According to rMS-RPBEl, a neutral N interstitial defect (N_{i}) in Zn2Mg2Sr [I4/mmm] (25 atoms/cell) has an electronic DOS in a window of about ±0.4 eV centered on the Fermi energy of 0.549 states/eV per atom.

According to r2SCAN-L, a neutral Ge-on-Hf antisite defect (Ge_{Hf}) in NbHf2Ge [P4/mmm] (32 atoms/cell) has an electronic DOS in a window of about ±0.4 eV centered on the Fermi energy of 0.788 states/eV per atom.

According to DFT (r2SCAN), a neutral missing P atom (v_{P}) (next to 4 Hf and 5 Ti) in ordered Hf0.5Ti1.5P [I4mm] (30 atoms/cell) has an electronic DOS in a window of about ±0.4 eV centered on the Fermi energy of 0.651 states/eV per atom.

According to r2SCAN+rVV10, a substitutional Pb impurity at the Ca site (Pb_{Ca}) in Cu3CaSe3 [R-3] (on 1 of 4 sublattice sites) has an electronic DOS in a window of about ±0.4 eV centered on the Fermi energy of 0.588 states/eV per atom.

At the DFT (r2SCAN) level, Cu substituting for Ni (next to 8 Ni and 4 Pt) in PtNi2 [C2/m] (1 in 24) shows an electronic DOS in a window of about ±0.4 eV centered on the Fermi energy of 1.035 states/eV per atom, a spin polarisation near the Fermi level of -67.38 %, a net spin magnetization integrated over the cell of 23.94 Bohr magnetons and a largest on-site spin moment of 0.926 Bohr magnetons.

According to DFT (r2SCAN), a neutral O interstitial defect (O_{i}) in magnesium silicide [P4/nmm] (24 atoms/cell) has an electronic DOS in a window of about ±0.4 eV centered on the Fermi energy of 0.201 states/eV per atom.

According to DFT (PBEsol), Ni3PdB2 [Fmm2] has an electronic DOS in a window of about ±0.4 eV centered on the Fermi energy of 0.593 states/eV per atom.

According to SCAN+rVV10, Mn2YSi2 [I4/mmm] has an electronic DOS in a window of about ±0.4 eV centered on the Fermi energy of 0.489 states/eV per atom, a spin polarisation near the Fermi level of -31.00 % and a largest on-site spin moment of 2.290 Bohr magnetons. In experiments on it, the ordered moment is 2.4 μB (for Mn).

At the hybrid DFT (HSE06) level, a substitutional Ta impurity at the Hf site (Ta_{Hf}) (site 2 of 2) in HfAs [R3m] (on 1 of 14 sublattice sites) shows an electronic DOS in a window of about ±0.4 eV centered on the Fermi energy of 0.301 states/eV per atom.

At the MS0 level, Zr3TiN4 [Cmmm] shows an electronic DOS in a window of about ±0.4 eV centered on the Fermi energy of 0.360 states/eV per atom.

According to DFT (r2SCAN), Zr4AuN3 [P63/mmc] has an electronic DOS in a window of about ±0.4 eV centered on the Fermi energy of 0.395 states/eV per atom.

At the hybrid DFT (HSE06) level, NbZrB2 [Amm2] shows an electronic DOS in a window of about ±0.4 eV centered on the Fermi energy of 0.287 states/eV per atom.

At the DFT (PBEsol) level, a neutral Y interstitial (Y_{i}) in CoYBN [P4/nmm] (32 atoms/cell) shows an electronic DOS in a window of about ±0.4 eV centered on the Fermi energy of 0.358 states/eV per atom.

According to HSE12s, a substitutional Ga impurity at the In site (Ga_{In}) in D019 InTi3 [P63/mmc] (on 1 of 6 sublattice sites) has an electronic DOS in a window of about ±0.4 eV centered on the Fermi energy of 0.730 states/eV per atom.

At the r2SCAN+rVV10 level, a substitutional Ti impurity at the vanadium site (Ti_{V}) in Au2VNb2 [I4/mmm] (on 1 of 5 sublattice sites) shows an electronic DOS in a window of about ±0.4 eV centered on the Fermi energy of 0.705 states/eV per atom.

According to r2SCAN-L, In2AuBaGe [I4mm] has an electronic DOS in a window of about ±0.4 eV centered on the Fermi energy of 0.354 states/eV per atom.

At the DFT-LDA level, a neutral H interstitial defect (H_{i}) in AlSrSi2 [P-3m1] (32 atoms/cell) shows an electronic DOS in a window of about ±0.4 eV centered on the Fermi energy of 0.214 states/eV per atom.

At the rVV10 level, MoWVSnS8 [Cm] shows an electronic DOS in a window of about ±0.4 eV centered on the Fermi energy of 0.273 states/eV per atom, a spin polarisation near the Fermi level of 25.06 %, a largest on-site spin moment of 1.024 Bohr magnetons and an energy of mixing ΔE_mix (reference states: W2VSnS8 and Mo2VSnS8, both in space group Imm2) of -1.539 meV/atom.

According to optPBE-vdW, In3RhMg3 [P63/mmc] has an electronic DOS in a window of about ±0.4 eV centered on the Fermi energy of 0.400 states/eV per atom.

At the hybrid DFT (HSE06) level, a neutral Ge vacancy (site 3 of 3) in La2Ir3RhGe4 [P-4m2] (30-atom cell) shows an electronic DOS in a window of about ±0.4 eV centered on the Fermi energy of 0.402 states/eV per atom.

At the hybrid DFT (HSE06) level, Ni2Zr3Si4 [C2/m] shows an electronic DOS in a window of about ±0.4 eV centered on the Fermi energy of 0.290 states/eV per atom.

According to DFT (PBEsol), a neutral missing Ga atom (v_{Ga}) (site 3 of 3) in Ga8PtY2 [P4/mmm] (33 atoms/cell) has an electronic DOS in a window of about ±0.4 eV centered on the Fermi energy of 0.342 states/eV per atom.

At the OFR2 level, a substitutional Se impurity at the Te site (Se_{Te}) (site 2 of 3) in Sc5Te8 [C2/m] (on 1 of 16 sublattice sites) shows an electronic DOS in a window of about ±0.4 eV centered on the Fermi energy of 0.305 states/eV per atom.

At the SOGGA level, a substitutional Ga impurity at the Pt site (Ga_{Pt}) (next to 4 Au and 8 Pt) in InAuPt6 [P4/mmm] (on 1 of 24 sublattice sites) shows an electronic DOS in a window of about ±0.4 eV centered on the Fermi energy of 0.822 states/eV per atom.

At the DFT (PBEsol) level, L12 Fe3Ge shows an electronic DOS in a window of about ±0.4 eV centered on the Fermi energy of 0.932 states/eV per atom, a spin polarisation near the Fermi level of -52.18 % and a largest on-site spin moment of 2.120 Bohr magnetons. Experimentally, it has an ordered moment of 2.2 μB (for Fe, magnetization and Mossbauer spectroscopy).

At the hybrid DFT (HSE06) level, a neutral missing Rh atom (v_{Rh}) (site 1 of 2) in Rh3BaGe2 [Imma] (36 atoms/cell) shows an electronic DOS in a window of about ±0.4 eV centered on the Fermi energy of 0.291 states/eV per atom.

At the r2SCAN-L level, a neutral Au-on-La antisite in LaCuAuGe2 [I-4m2] (25-atom cell) shows an electronic DOS in a window of about ±0.4 eV centered on the Fermi energy of 0.329 states/eV per atom.

According to DFT (PBEsol), a neutral missing C atom (v_{C}) (site 2 of 2) in Ti5C4O [R-3m] (40 atoms/cell) has an electronic DOS in a window of about ±0.4 eV centered on the Fermi energy of 0.333 states/eV per atom.

At the HISS level, a neutral Al vacancy (4-fold site) in LaGaAl3 [I4mm] (45-atom cell) shows an electronic DOS in a window of about ±0.4 eV centered on the Fermi energy of 0.385 states/eV per atom.

At the HSEsol level, a neutral Mg interstitial (Mg_{i}) in Ga4Au3La2Mg [P-4m2] (30 atoms/cell) shows an electronic DOS in a window of about ±0.4 eV centered on the Fermi energy of 0.340 states/eV per atom.

According to DFT (PBEsol), In2Ni2Co2ZrHf [P-4m2] has an electronic DOS in a window of about ±0.4 eV centered on the Fermi energy of 0.801 states/eV per atom, a spin polarisation near the Fermi level of -9.63 %, a largest on-site spin moment of 0.565 Bohr magnetons and an energy of mixing ΔE_mix (reference states: HfCoNiIn and ZrCoNiIn, both in space group F-43m) of 0.182 meV/atom.

At the r2SCAN+SOC level, Au substituting for Bi in Sc4GeCBi [P21/m] (1 in 4) shows an electronic DOS in a window of about ±0.4 eV centered on the Fermi energy of 0.381 states/eV per atom.